ordered Ge0.5Si1.5C3 (R3m) by vdW-DF-cx -> calculated band gap Eg 0.00 eV
ordered Hf0.5Zr0.5O2 (P-4m2) by HSE06@PBE -> calculated band gap Eg 6.27 eV
Au (Im-3m) by GGA-PBE -> calculated band gap Eg 0.00 eV [lab value: Au (Fm-3m): band gap = 0 eV (a metal, no gap)]
Cd3F2Br2Cl2 (Fmmm) by HSE06@PBE -> calculated band gap Eg 3.55 eV